First-principles data

HSE06 run on SrCu₂SiS₃Se [P1] finished: calculated smallest direct gap = 2.604 eV
WC+SOC run on Sc₃InN₄ [Pm-3m], at 6 GPa finished: calculated smallest direct gap = 0.643 eV
RS-DDH run on LuAlTa2O8 [P2/m], on the lattice of ScAlTa2O8 finished: calculated smallest direct gap = 4.471 eV
r²SCAN+D3(BJ) run on ThSe₂Cl₂ [C2/m], -1.5% biaxial strain in the (001) plane finished: calculated smallest direct gap = 1.494 eV
PBEsol run on Ba3P2O2Se6 [P-3m1], +0.75% biaxial strain in the (0001) plane finished: calculated smallest direct gap = 0.826 eV
PBEsol run on MgZn3Te4 [P-43m], -1.5% biaxial strain in the (110) plane finished: calculated smallest direct gap = 1.310 eV; vs measured: unstrained MgZn3Te4 (alloy, F-43m): band gap = 2.4 eV (UV-vis-NIR transmittance)
TM run on RbIrSe2 [R3m], on the lattice of KIrSe2 finished: calculated smallest direct gap = 1.216 eV
GW (G0W0@PBE) run on LiBaP [P-6m2] finished: calculated smallest direct gap = 1.149 eV
CAM-B3LYP run on SrHN [Cmcm] finished: calculated smallest direct gap = 5.402 eV
PBEsol run on BaSrCa₂P₂O [I4mm] finished: calculated smallest direct gap = 0.668 eV
PBEsol run on InAl2N3 [Cc], on the lattice of GaAl2N3 finished: calculated smallest direct gap = 2.597 eV
HSE06 run on Ca3SiO [Imma], -3.6% uniaxial strain along [010] finished: calculated smallest direct gap = 0.291 eV, ΔE vs. the undeformed cell = 11.28 meV atom⁻¹, uniaxial stress σ (positive in tension) = -5.069 GPa; vs measured: unstrained Ca3SiO (Imma): band gap = 0.87 eV (powder, diffuse reflectance)
HSE06 run on Ga₂AlBP₄ [P3m1], -1.5% biaxial strain in the (10-10) plane finished: calculated smallest direct gap = 1.262 eV, ΔE vs. the undeformed cell = 5.935 meV atom⁻¹, direction-averaged in-plane stress σip (positive for tension) = -3.545 GPa
mTASK run on Be2MgHgSe4 [I-4] finished: calculated smallest direct gap = 2.720 eV
r²SCAN50 run on Ag2TlInI4 [P2/m] finished: calculated smallest direct gap = 4.684 eV
PBE0 run on CsRbAu2 [P4/mmm] finished: calculated smallest direct gap = 2.580 eV
DD-RSH-CAM run on CuInSiTe₄ [I-4] finished: calculated smallest direct gap = 1.975 eV
evGW@r²SCAN run on Na2YScS4 [P-3m1] finished: calculated smallest direct gap = 4.937 eV
HSE06 run on Mg₂ZnSe₂Te [I-4m2], on the lattice of Cd2ZnSe2Te finished: calculated smallest direct gap = 2.391 eV
r²SCANh run on Rb₂PdO₂ [Immm] finished: calculated smallest direct gap = 2.692 eV
M11 run on AgBO₂ [Cc] finished: calculated smallest direct gap = 8.479 eV
MS0 run on Cu2HgZrSe2Te2 [Fmm2], +2% biaxial strain in the (100) plane finished: calculated smallest direct gap = 0.528 eV
PBEsol+D3(BJ) run on In₂AlN₃ [P3m1], -1% biaxial strain in the (0001) plane finished: calculated smallest direct gap = 0.274 eV
M06-2X run on TlOCl [Pmmn] finished: calculated smallest direct gap = 5.082 eV